Compound  Symmetry  measured  Functional  Volume [Å³ per atom]
Gd8MnTa7O32  C2  -  r²SCAN  12
Li2CO3·H2O  C2/c, no. 15  -  HSE06+D3  9
Sr2TaN3  Cmcm, no. 63  Sr2TaN3 (C2/c): volume = 17.68 Å³/atom (diffraction)  r²SCAN  16
HfZr2TaC2N2  Cmmm, no. 65  -  r²SCAN  12
RbGaTe2  C2/c, no. 15  -  r2SCAN+rVV10  37
Zn15Hf16RuO48  P1, no. 1  -  HSE06  12
TaCoNi2  Cmcm  -  r²SCAN  12
Zn11Ni9Al2O22(OH)2  C2/m, no. 12  -  r2SCAN+U  9
D019 YAl3  P63/mmc  -  r²SCAN  20
CuIn8Al7O24  P-6m2  -  r2SCANh  11
Sc2SiSb  Cmcm, no. 63  -  r²SCAN  22
KBiWMoO8  C2  -  r2SCAN+rVV10  14
Y5Ge3C  P63/mcm, no. 193  -  r²SCAN  23
Ra4Pt2Se  R-3m, no. 166  -  r2SCAN+rVV10  41
V5Ni2Ru  P-4m2  -  r²SCAN  13
ordered K0.875Li0.125Si  Pa-3, no. 205  -  r²SCAN  31
KCuSi4O9  C2/m, no. 12  -  r²SCAN  16
Na8Al6Si6O25  P23, no. 195  -  r²SCAN  16
Tl3InZr2O10  P21/m  -  r²SCAN  14
GdCuMg7Hg23Te32  Cm  -  r2SCAN+rVV10  34
iridarsenite (IrAs2)  -  volume = 17.34 Å³/atom (diffraction)  r²SCAN  18
SrCa2GeI2  C2/m, no. 12  -  r2SCAN+rVV10  35
La4Ge3  I-43d, no. 220  -  r2SCAN+rVV10  29
Ti2BC  C2/m, no. 12  -  LDA  10
Ag16Cd7PdSi8Se24S8  Cm, no. 8  -  HSEsol  24
Ba2AlTaO6  R-3m  -  HSE06  13
Y5SiTe4  C2/m, no. 12  -  r2SCAN+rVV10  28
Cu5Be2B5Te12  I-4, no. 82  -  r2SCAN+rVV10  22
ordered Cs0.5Na0.5CaReO5  P4/nmm, no. 129  -  PBEsol  18
double perovskite NaLa2TaO6  -  -  HSE06  14
RbHf6N7  P3m1, no. 156  -  r²SCAN  13
Ti5Ru8Ge3  Pm-3m, no. 221  -  r²SCAN  14